First-principles data

DFT-r2SCAN gives Zr$_4$Zn$_2$O [C2/m] a V/N of 18 Å³/atom.
r2SCAN+rVV10 predicts that BiSb [Fm-3m] has a V/N of 32 Å³/atom.
DFT-r2SCAN predicts that CdZnMo2N4 [P-3m1] has a V/N of 10 Å³/atom.
r2SCAN+rVV10 predicts that Ge4Te5 [P-3m1] (no spin) has a V/N of 27 Å³/atom.
r2SCAN+rVV10 gives HgMo$_3$Se$_6$ [C2/m] a V/N of 23 Å³/atom.
optB86b-vdW predicts that GeF4 [I4/mmm] has a V/N of 12 Å³/atom. When GeF4 (I-43m) is measured, the volume is 16.50 Å³/atom (diffraction).
DFT-PBEsol gives Mg$_2$Cu$_3$Zn [P6$_3$/mmc] a V/N of 14 Å³/atom.
DFT-PBEsol predicts that ScPd$_2$Ge [Fm$\bar{3}$m] has a V/N of 16 Å³/atom.